Computed values

Calculations on BTe (R-3m) with HSE06+D3(BJ) yield a theoretical minimum vertical band gap of 3.299 eV. Calculations on orthorhombic CsPbBr<sub>3</sub> (Pnma, #62) (-0.8% [010] uniaxial strain) with PBEsol yield a theoretical minimum vertical band gap of 2.869 eV. Calculations on CdSnPAs (I2<sub>1</sub>2<sub>1</sub>2<sub>1</sub>, #24) (under biaxial strain of -2% in the (100) plane) with HISS yield a theoretical minimum vertical band gap of 1.195 eV, an elastic strain energy of 6.197 meV/atom and a mean in-plane normal stress in the tension-positive convention of -1.923 GPa. Calculations on ZrPt2S2Se4 (C2/m) with BEEF-vdW yield a theoretical minimum vertical band gap of 0.755 eV. With HSE12, we obtain for ScAl<sub>2</sub>N<sub>3</sub> (P3m1, #156) (at p = 12 GPa) a theoretical minimum vertical band gap of 4.681 eV. With HSE06, we obtain for BaLaAuS<sub>3</sub> (Cmcm, #63) (lattice fixed to that of BaLaAgS<sub>3</sub>) a theoretical minimum vertical band gap of 2.694 eV. Calculations on ordered Sc<sub>0.25</sub>Al<sub>0.75</sub>N (R3m, #160) (under biaxial strain of +0.75% in the (0001) plane) with HSE06 yield a theoretical minimum vertical band gap of 4.467 eV. Calculations on CsKLi2ZrTe4 (P2) with MS1 yield a theoretical minimum vertical band gap of 2.094 eV. With revPBE0, we obtain for ordered Cd<sub>0.4</sub>Zn<sub>0.6</sub>S<sub>0.6</sub>Te<sub>0.4</sub> (R3m, #160) a theoretical minimum vertical band gap of 1.363 eV. Calculations on R-Nb2O5 (C2/m) (-1% uniaxial strain along [010]) with GW (G0W0@r²SCAN) yield a theoretical minimum vertical band gap of 4.480 eV. When unstrained Nb2O5 (orthorhombic, Pbam) is measured, the band gap is 3.5 eV. With HSE06, we obtain for AlB2P2As (I-4m2) (+1% biaxial strain in the (001) plane) a theoretical minimum vertical band gap of 1.460 eV. Calculations on Ba<sub>2</sub>TeCl<sub>2</sub> (P-3m1, #164) with HSEsol yield a theoretical minimum vertical band gap of 3.936 eV. Calculations on Sr2CdBr6 (P-31m) (at 1.5 GPa) with vdW-DF-cx yield a theoretical minimum vertical band gap of 3.033 eV. Calculations on ordered Na<sub>0.5</sub>Li<sub>0.5</sub>GaTe<sub>2</sub> (I-4, #82) with M06-HF yield a theoretical minimum vertical band gap of 7.034 eV. Calculations on Mg3GeS4 (I-42m) (on the lattice of Mg3GeSe4) with HSE06 yield a theoretical minimum vertical band gap of 3.010 eV. With B1WC, we obtain for N (P6<sub>3</sub>/mmc, #194) a theoretical minimum vertical band gap of 9.034 eV. Experiment gives N2 (Pa-3) an optical gap of 8.5 eV (film, 6 K, VUV absorption). With HSE06, we obtain for SiS<sub>2</sub> (Pna2<sub>1</sub>, #33) (under biaxial strain of +1.5% in the (001) plane) a theoretical minimum vertical band gap of 4.341 eV, an elastic strain energy of 1.986 meV/atom and a mean in-plane normal stress in the tension-positive convention of 0.913 GPa. With B3LYP, we obtain for beta-PbO<sub>2</sub> (P4<sub>2</sub>/mnm, #136) (-1.5% [100] uniaxial strain) (remark: doubtful) a theoretical minimum vertical band gap of 0.184 eV. With HSE06, we obtain for BaAg<sub>2</sub>SnS<sub>4</sub> (I222, #23) (-3.6% [010] uniaxial strain) a theoretical minimum vertical band gap of 2.156 eV, an elastic strain energy of 2.395 meV/atom and a uniaxial stress (tension positive) of -0.830 GPa. Calculations on ZrSn<sub>2</sub>S<sub>5</sub>Se (P3m1, #156) with rVV10 yield a theoretical minimum vertical band gap of 1.066 eV. With vdW-DF-cx, we obtain for ordered In<sub>0.625</sub>Al<sub>0.375</sub>Sb (Cm, #8) a theoretical minimum vertical band gap of 0.259 eV. With HSE06, we obtain for ordered Zn<sub>0.5</sub>Cd<sub>0.5</sub>At<sub>2</sub> (P222<sub>1</sub>, #17) (+3.6% [010]/[001] shear strain) a theoretical minimum vertical band gap of 2.637 eV, an elastic strain energy of 1.234 meV/atom and a stress in shear of 0.241 GPa. With TPSSh, we obtain for ordered Sc<sub>0.5</sub>Al<sub>0.5</sub>YN<sub>2</sub> (P2/m, #10) a theoretical minimum vertical band gap of 0.909 eV. Calculations on ScInAlN<sub>3</sub> (P3m1, #156) (at p = 8 GPa) with PBEsol yield a theoretical minimum vertical band gap of 2.194 eV. Calculations on GaAl<sub>2</sub>As<sub>3</sub> (I-4m2, #119) (at p = 2 GPa) with GW (G0W0@r²SCAN) yield a theoretical minimum vertical band gap of 2.315 eV. Calculations on ordered Sn<sub>0.5</sub>Si<sub>0.5</sub>O<sub>2</sub> (Cmmm, #65) (under biaxial strain of -3% in the (001) plane) with HSE06 yield a theoretical minimum vertical band gap of 4.672 eV. Calculations on SnGeSi<sub>4</sub> (Imm2, #44) with M05-2X yield a theoretical minimum vertical band gap of 2.664 eV. Calculations on MgCuP (F-43m, #216) with HSE06 yield a theoretical minimum vertical band gap of 1.711 eV. Calculations on BaSiN<sub>2</sub> (I-42d, #122) (under biaxial strain of +2.4% in the (110) plane) with BLYP yield a theoretical minimum vertical band gap of 2.637 eV. When unstrained BaSiN2 (Cmce) is measured, the optical gap is 4.1 eV (roughly, at an unstated temperature). Calculations on TlSrFCl2 (P21/m) (on the lattice of TlCdFCl2) with HISS yield a theoretical minimum vertical band gap of 5.643 eV. With r²SCANh, we obtain for GaAl2NP2 (P3m1) (+1% biaxial strain in the (0001) plane, other dimensions held) a theoretical minimum vertical band gap of 1.028 eV. Calculations on In2Ga2SSe3 (Pm) (-1% biaxial strain in the (001) plane) with LDA yield a theoretical minimum vertical band gap of 0.689 eV.